DFT results

| Compound | Symmetry | Case | experiment | Method | Remark | Result |
|---|---|---|---|---|---|---|
| tetragonal tin monosulfide (SnS) | I4_1/amd | - | - | r²SCAN+rVV10 | without LO-TO splitting | highest Γ-point phonon frequency 297 cm^-1 |
| cubic Th2SnTe | Fm-3m | - | - | r²SCAN+rVV10 | - | largest site-resolved magnetic moment 0.34 Bohr magnetons; magnetisation μ_0M 0.14 T; Fermi-level spin polarization magnitude 5 %; E(lowest non-FM order) − E(FM) 9 meV per magnetic atom |
| ferroelectric LiTaO3 | R3c | - | formation enthalpy = -1419.2 kJ/mol (hexagonal, 298 K) | PBE0 | - | E_form -2.82 eV per atom |
| RuPo2 | Pa-3 | - | - | DFT (r2SCAN) | - | bulk modulus B 100 GPa |
| tetragonal LaNi2P2 | I4/mmm | no spin | LaNi2P2 (I4/mmm): volume = 15.47 Å³/atom (diffraction) | DFT (r2SCAN) | - | V/N 16.0 A^3/atom |
| orthorhombic Nb3BN | Cmcm | - | - | DFT (PBEsol) | - | V/N 12.5 A^3/atom |
| orthorhombic Li3CuS2 | Ibam | - | - | r²SCAN+D4 | - | E_form -1.18 eV per atom |
| hexagonal TbHgPb | P6_3mc | - | - | DFT (r2SCAN) | - | density ρ 11.86 g/cm3; energy above the convex hull of competing phases 127 meV/atom; DOS at the Fermi level 0.37 per eV per atom |
| LiW3O9 | P4/mmm | - | - | DFT (r2SCAN) | - | density ρ 6.93 g/cm3; energy above the convex hull of competing phases 67 meV/atom; cohesive energy of the solid 6.20 eV per atom; DOS at the Fermi level 0.13 per eV per atom |
| orthorhombic CaLaN2H | Pmn2_1 | - | - | r²SCAN+rVV10 | - | V/N 14.2 A^3/atom |
| Li6MgF8 | Fm-3m | - | - | DFT (r2SCAN) | - | density ρ 2.70 g/cm3; cohesive energy of the solid 4.48 eV per atom |
| orthorhombic Ba2Ag3Cd | Imm2 | - | - | DFT (PBEsol) | - | phonon-limited (1/ρ)(dρ/dT) at T = 300 K 0.34 % per K |